Computed values

r2SCAN+U run on CoMn(PO4)2 [P21/m], at 600 K finished: lattice thermal conductivity = 3.1 W/mK, lattice thermal conductivity κ_l in the absence of isotopic disorder = 3.1 W/mK, κ_lat (grain size 100 nm) = 2.6 W/mK, phononic thermal diffusivity = 0.96 mm²/s, isochoric heat capacity per unit volume = 3.22 MJ/(m³ K), mode-heat-capacity-weighted average anharmonic linewidth as a percentage of frequency = 3.9
r2SCAN+U run on VO2 [#15], at 300 K finished: lattice thermal conductivity = 15 W/mK, lattice thermal conductivity κ_l in the absence of isotopic disorder = 15 W/mK, κ_lat (grain size 100 nm) = 9.5 W/mK, phononic thermal diffusivity = 5.9 mm²/s, isochoric heat capacity per unit volume = 2.53 MJ/(m³ K), mode-heat-capacity-weighted average anharmonic linewidth as a percentage of frequency = 1.0; vs experiment: VO2 (P21/c): thermal conductivity = 3.5 W/(m K) (polycrystal, 99% dense, 295 K, laser flash)
r²SCAN run on ullmannite-type IrSbSe [P213], at 300 K finished: lattice thermal conductivity = 16 W/mK, lattice thermal conductivity κ_l in the absence of isotopic disorder = 16 W/mK, κ_lat (grain size 100 nm) = 7.4 W/mK, phononic thermal diffusivity = 8.2 mm²/s, isochoric heat capacity per unit volume = 1.94 MJ/(m³ K), mode-heat-capacity-weighted average anharmonic linewidth as a percentage of frequency = 0.24
r²SCAN run on langasite-type NbGa3Ba3Si2O14, at 300 K finished: lattice thermal conductivity along the a axis = 2.4 W/mK, LTC along the b-axis = 2.4 W/mK, lattice thermal conductivity along [001] = 3.5 W/mK